Simulation summary

Na2CuF4 (P21/c) by r2SCAN+U => atomic volume 12 Å³/atom; vs measured: volume = 12.26 Å³/atom (diffraction)
titanium carbosilicide MAX phase, spin polarization neglected by r2SCAN meta-GGA => E_f -0.9 eV per atom
triclinic C14H12N4S2F2 (P-1), (1-11) surface plane by r2SCAN+rVV10 => E_surf 0.2 J m-2
orthorhombic NbV3O8 (Cmmm) by HSE06 hybrid DFT (remark: the magnetic order is undecided) => magnetic moment 0.3 μB/atom
trigonal TiTaAlC (P-3m1) by r2SCAN meta-GGA => incompressibility 176 GPa
δ-AuSn, (10-12) surface plane by r2SCAN meta-GGA => work function φ 4.7 eV
orthorhombic CdAsP (I212121) by r2SCANh => atomic volume 24 Å³/atom
tetragonal Sc4Mn4Si7 (I4/mmm), spin polarization neglected by r2SCAN meta-GGA => incompressibility 160 GPa
Cu2ZnGeTeS3 (P1) by r2SCAN+rVV10 => atomic volume 20 Å³/atom
triclinic copper(II) metavanadate (P-1) by HSE06 hybrid DFT => modulus of elasticity (HSE06) 75 GPa, G-modulus 31.3 GPa, modulus of volume elasticity 42 GPa, minimum shear modulus 12.0 GPa
tetragonal MoZnAl2 (I4/mmm) by r2SCAN meta-GGA => incompressibility 154 GPa
HgZnSe2 (R3m) by HSE06 hybrid DFT => computed bandgap 0.8 eV